First-principles data

Within DFT-PBEsol, InAlN2 (P3m1) (+2% biaxial strain in the (11-20) plane) is found to have a volume of 13 Å³ per atom.

KCo2Al9 (P6/mmm) was studied in DFT (LDA), where its volume equals 17 Å³ per atom.

ordered MoS₁.₅Se₀.₅ (P2₁/m) was studied in PET-MAD-S 1.6+D3(BJ) (machine-learned potential), where its volume equals 19 Å³ per atom.

NiZnO2 (P1) was studied in DFT-PBE, where its volume equals 12 Å³ per atom.

V₂SiN₂S₂ (P6̄m2) (-0.8% (0001) biaxial strain) was studied in DFT-PBE, where its volume equals 12 Å³ per atom.

AlGaSbAs (Cm) was studied in DFT-PBEsol, where its volume equals 26 Å³ per atom.

Cr3Si-type Nb₃Os was studied in PET-OMAD-S (machine-learned potential), where its volume equals 17 Å³ per atom. Measurements on it find a volume of 16.93 Å³/atom (diffraction).

Within PBE+D3(BJ), TaSbCl (P3m1) (pressure: 2 GPa) is found to have a volume of 21 Å³ per atom.

Within GFN1-xTB (tight binding), Ga₃Al₃P₅As (Pmm2) (under uniaxial strain of -0.5% in the [100] direction) is found to have a volume of 22 Å³ per atom.

Hg₇SSe₆ (Imm2) was studied in DFT-PBEsol, where its volume equals 28 Å³ per atom.

Au₃In₄Sn₂ (P3̄m1) (under uniaxial strain of +1.5% in the [0001] direction) was studied in DFT-PBEsol, where its volume equals 24 Å³ per atom.

KScSTe (Pmm2) was studied in DFT-r2SCAN, where its volume equals 37 Å³ per atom.

stannite Cu₂ZnSnSe₄ (+1.5% (100) biaxial strain) was studied in PBE+D3, where its volume equals 24 Å³ per atom. In the lab, unstrained Cu2ZnSnSe4 (I-42m) shows a volume of 22.93 Å³/atom (diffraction).

L12 MgAg₃ was studied in PET-OMat-S (machine-learned potential), where its volume equals 18 Å³ per atom. Experiment gives it a volume of 17.34 Å³/atom (diffraction).

BaPbHf₂O₆ (Amm2) was studied in SevenNet-0 (machine-learned potential), where its volume equals 15 Å³ per atom.

Within DFT (LDA), ordered Sn₀.₅Ge₀.₅S (Cm) (-0.75% (001) biaxial strain) is found to have a volume of 21 Å³ per atom.

cubic antiperovskite Li₃OCl was studied in SevenNet-0 (machine-learned potential), where its volume equals 12 Å³ per atom.

HYO₂ (Pmn2₁) was studied in DFT-PBEsol, where its volume equals 11 Å³ per atom.

LiCaN (Pnma) (+1% (001) biaxial strain) was studied in DFT-PBEsol, where its volume equals 14 Å³ per atom.

KScNb2O6 (I-42m) was studied in DFT-PBEsol, where its volume equals 12 Å³ per atom.

In4AlGa3N7P (Pm) (+3% biaxial strain in the (001) plane) was studied in DFT-PBE, where its volume equals 15 Å³ per atom.

RuNiGe₄ (R3̄m) was studied in MACE-MPA-0 (machine-learned potential), where its volume equals 17 Å³ per atom.

Sn2Sc2SeTe4 (Cm) was studied in DFT-PBE, where its volume equals 31 Å³ per atom.

Hf₃Co₃Ge₂Si (P6̄) was studied in MACE-MPA-0 (machine-learned potential), where its volume equals 15 Å³ per atom.

B2 CoFe was studied in SevenNet-l3i5 (machine-learned potential), where its volume equals 11 Å³ per atom. Experiment gives it a volume of 11.66 Å³/atom (diffraction).

V₃B₄ (Immm) (+0.8% (001) biaxial strain) was studied in optB88-vdW, where its volume equals 9 Å³ per atom. When unstrained V3B4 (Immm) is measured, the volume is 8.62 Å³/atom (295 K, diffraction).

GaYBi₂ (P3m1) was studied in DFT-PBE, where its volume equals 39 Å³ per atom.

α-Zr (P6₃/mmc) was studied in DFT-PBE, where its volume equals 23 Å³ per atom. Experimentally, Zr (P63/mmc) has a volume of 23.28 Å³/atom (diffraction).

Within AM05, body-centered cubic Na is found to have a volume of 37 Å³ per atom. Experimentally, Na (Im-3m) has a volume of 39.49 Å³/atom (293 K, diffraction).

Within PET-OMAD-S (machine-learned potential), ZrHf2TiS8 (C222) (+1% uniaxial strain along [001]) is found to have a volume of 22 Å³ per atom.

Within PBE+D3(BJ), VSn₄S₉Se (P3m1) is found to have a volume of 22 Å³ per atom.

Within DFT (LDA), 4H-SiC (P6₃mc) (-1.5% (0001) biaxial strain) is found to have a volume of 10 Å³ per atom. In experiments on unstrained SiC (R3m), the volume is 10.35 Å³/atom (diffraction).